Simulation summary

| Crystal | Symmetry | Case | experiment | Theory | Remark | Result |
|---|---|---|---|---|---|---|
| (131)-oriented GaV3N surface | Cmcm | - | - | r²SCAN | - | γ_surf 2.19 J m⁻² |
| Fe3MnSi4 | R3 | - | - | PBEsol | 29% if the elements aren't told apart | fraction of the Wulff shape covered by the predominant {hkl} family 20 % |
| LiYSiO4 | P21/c | - | - | r²SCAN | - | crystal density 3.76 g cm⁻³; ΔE vs. competing phases -8 meV atom⁻¹; cohesion energy 6.36 eV per atom |
| Bi16Ti15SiO56 | P-1 | - | - | HSE06 | - | computed bandgap energy 3.78 eV |
| Al5Sb3Te3 | Pmm2 | neutral vacant Al site | - | r²SCAN+rVV10 | unsure | total magnetic moment change ΔM upon vacancy formation 0.00 μ_B |
| Th5RuSb3 | P63/mcm | - | - | r²SCAN+rVV10 | - | magnetic moment 0.00 μ_B/atom |
| pyrochlore Ta2Pb2O7 | - | - | - | r²SCAN+rVV10 | - | computed bandgap energy 1.84 eV |
| Na15Ge4 | I-43d | - | - | r²SCAN | the magnetic order is undecided | magnetic moment 0.04 μ_B/atom |
| SnSr2Se4 | Ama2 | - | - | r²SCAN | - | magnetic moment 0.00 μ_B/atom |
| Sb16Se21S3 | P-1 | interstitial O atom | - | the study of a defect (r²SCAN+rVV10, against HSE06's band edges) | - | energy of formation of the defect with the Fermi energy at the gap centre, in the growth limit that favours it 0.78 eV; midgap interstitial formation energy E_form relative to the elemental phase -1.22 eV |
| Os3FeEr2 | P63/mmc | - | - | r²SCAN | - | formation energy -0.35 eV per atom |
| (110)-oriented PbTeO3 surface | P41 | - | - | r²SCAN+rVV10 | - | γ_surf 0.54 J m⁻² |
| TaZn2N3 | Cmc21 | - | - | r²SCAN | - | rigidity modulus 60 GPa; Young modulus 161 GPa |
| (031)-oriented GaRb3Sb2 surface | Ibam | - | - | r²SCAN+rVV10 | - | γ_surf 0.30 J m⁻² |
| AlIn3P4 | I-42m | - | - | HSE06 with spin-orbit coupling where it matters, averaged at 300 K, over all directions | - | average hole effective mass (HSE06) 0.61 mₑ |
| (001)-oriented AlMg2AgTe4 surface | I-42m | - | - | r²SCAN | - | γ_surf 0.44 J m⁻² |
| Ti8C3N2 | C2/m | - | - | PBEsol | - | rigidity modulus 119 GPa; Young modulus 294 GPa |
| Sc3SiTe2 | C2/m | - | - | r²SCAN | - | formation energy -1.20 eV per atom |
| Pt7Rh16Ru | Cm | - | - | r²SCAN | - | magnetic moment 0.00 μ_B/atom |
| Al3LaSrO7 | Cmm2 | - | - | r²SCAN | - | average volume per atom 13.6 Å³/atom |
| SnAcO | P4/nmm | - | - | r²SCAN | - | crystal density 7.84 g cm⁻³; ΔE vs. competing phases -66 meV atom⁻¹; cohesion energy 5.52 eV per atom; density of states at the Fermi energy 0.22 per eV per atom |
| Nd2Nb3Si4 | Pnma | (101) surface | - | r²SCAN | - | γ_surf 1.66 J m⁻² |
| Sc3BO6 | Cmc21 | - | - | a fit to the RPA's screening (on r²SCAN's bands) | - | inverse range of the dielectric screening 1.48 Å⁻¹ |
| zircon-type LuPO4 | - | - | shear modulus 73.3 GPa (Hill average of elastic constants measured by Brillouin scattering), Young's modulus 192.1 GPa (Hill average of elastic constants measured by Brillouin scattering) | r²SCAN | - | rigidity modulus 76 GPa; Young modulus 197 GPa |